crystal  symmetry  case  experiment  functional  remark  result
orthorhombic TiNiSi  Pnma  -  -  GGA-PBE  -  longest Ti–neighbour distance in the first coordination sphere 2.901 Å
VSnS3Se  P3m1  -  -  optB86b-vdW  doubtful: it includes the strain energy of another functional's geometry  heat of formation -0.63 eV atom⁻¹
PbGe  I4̄m2  -  -  PET-MAD-S 1.6 (machine-learned potential)  -  V/N 26.0 Å^3/atom
omega-titanium  -  +1.6% biaxial strain in the (11-20) plane  -  EAM (force field)  -  lowest zone-center optical phonon frequency (negative if imaginary) -81.48 cm⁻¹
CdHfO2Se  P4/mmm  -  -  PET-OMat-S (machine-learned potential)  -  lowest zone-center optical phonon frequency (negative if imaginary) -226.2 cm⁻¹
Cu2ZnO4  I41/amd  -0.5% biaxial strain in the (100) plane  -  GGA-PBEsol  -  c-axis lattice parameter 10.34 Å; crystallographic density D_x 5.628 g/cm3; mean nearest-neighbour distance 1.853 Å; minimum distance from Cu to its nearest neighbors 1.835 Å; longest Cu–neighbour distance in the first coordination sphere 1.837 Å; lattice strain perpendicular to the (100) planes 0.260 %
ordered Hf₀.₃₇₅Zr₀.₆₂₅N  P6̄m2  -1.5% uniaxial strain along [0001]  -  PET-OMAD-S (machine-learned potential)  -  V/N 11.5 Å^3/atom
B1 zirconium nitride  -  -0.75% biaxial strain in the (001) plane  unstrained ZrN (Fm-3m): volume 11.99 Å³/atom (diffraction)  GGA-PBE  -  V/N 12.0 Å^3/atom
Cd2Bi  P6/mmm  -  -  MACE-MPA-0 (machine-learned potential)  doubtful: it relaxed to a cell whose proportions differ from the given one's by over 8%  heat of formation 0.09 eV atom⁻¹
fluorite-type lanthanum dihydride  Fm3̄m  -  -  GGA-PBEsol  -  DOS near E_F (about ±0.2 eV) 0.318 states/eV per atom; Fermi velocity averaged over the Fermi surface 5.073 10⁵ m/s; shear modulus (VRH average) 32.43 GPa; E_VRH 83.69 GPa; second-order elastic constant C11 90.99 GPa; second-order elastic constant C12 54.34 GPa
tin monoxide (SnO)  Pmn2₁  -  -  PBE+D3(BJ)  doubtful  lattice parameter a 3.358 Å; length of lattice vector b 5.726 Å; c-axis lattice parameter 3.858 Å
Sc₃InAl₂N₆  P3m1  at 2 GPa  -  GGA-PBEsol  without LO-TO splitting  ω_max(Γ) 707 cm⁻¹